PBEsol predicts that Cd (elemental cadmium) in Fm-3m, no. 225 (remark: doubtful) has a mean Fermi speed of 14.53 10⁵ m/s and an energy with respect to the hexagonal close-packed structure of 16.74 meV/atom.
r²SCAN gives Cd3BiNAs2 in P-6m2, no. 187 (at 4.5 GPa) a dilatation ΔV/V of -6.417 %.
rev-vdW-DF2 gives CdSn3O4 in Cm a volume of 16.5 A^3/atom.
vdW-DF-cx gives WMoN2Cl2 in P-6m2, no. 187 a D(E) averaged from about 0.2 eV below to about 0.2 eV above EF of 0.693 states/eV per atom.
PBE predicts that wurtzite magnesium selenide has a volume of 26.9 A^3/atom.
LDA predicts that Li2MgCd in Fm-3m, no. 225 has a volume of 17.0 A^3/atom.
PBE predicts that Al3P2As in P3m1 (+0.5% uniaxial strain along [0001]) (remark: without LO-TO splitting) has a highest optical phonon frequency at Γ of 452 cm-1.
PBE gives SnSiO4 in P2_1, no. 4 (+1% biaxial strain in the (010) plane, other dimensions held) a calculated energy gap of 2.54 eV.
PBE predicts that cubic sodium tetraselenoantimonate (+2.4% biaxial strain in the (001) plane) has a volume of 27.7 A^3/atom. Measurements on unstrained Na3SbSe4 (I-43m) find a volume of 26.38 Å³/atom (diffraction).
PBEsol gives WO2Cl2 (tungstyl chloride) in Pmc2_1, no. 26 (-3% uniaxial strain along [100]) (remark: doubtful) a hole effective mass (harmonic mean over directions) of 1.571 m0.
PBE gives a two-dimensional (2D) nanosheet of HfSnSeS3 (-0.8% uniaxial strain in its plane, at right angles to a shortest lattice vector) a resulting in-plane strain in the transverse direction of 0.144 %.
PBE gives HfZrS2Se2 in P-3m1, no. 164 (remark: doubtful: the gap is so narrow that the bands may be crossed or inverted) a calculated minimum vertical band gap of 0.647 eV.
PET-OMat-S (machine-learned potential) gives KLiMoN2 in P-4m2, no. 115 a second-order elastic constant C11 of 102.9 GPa, a second-order elastic constant C12 of 112.6 GPa, a second-order elastic constant C13 of 23.57 GPa, a second-order elastic constant C33 of 83.97 GPa and a second-order elastic constant C44 of -0.43 GPa.
Stillinger-Weber (force field) predicts that HgZn3S3Se in P3m1, no. 156 has a volume of 21.9 A^3/atom.
r²SCAN predicts that LuAlO3 (lutetium orthoaluminate) in P6_3/mmc, no. 194 (-0.5% biaxial strain in the (10-10) plane) has a unit-cell edge length c of 11.43 Å, a density of 7.356 g/cc, a mean NN distance of 1.919 Å, a minimum first-shell coordination distance d_min of Al of 1.813 Å, a largest Al–ligand distance in the first coordination shell of 1.956 Å and a lattice strain Δd/d0 of the (10-10) planes of 0.505 %. Experiment gives unstrained LuAlO3 (P63/mmc) a = 3.614, c = 10.5 Å. Experiment gives unstrained LuAlO3 (perovskite, Pnma) a density of 8.34 g/cm³ (single crystal).
LDA predicts that a two-dimensional (2D) nanosheet of TiSiTe has an E_vac − EF of 4.99 eV.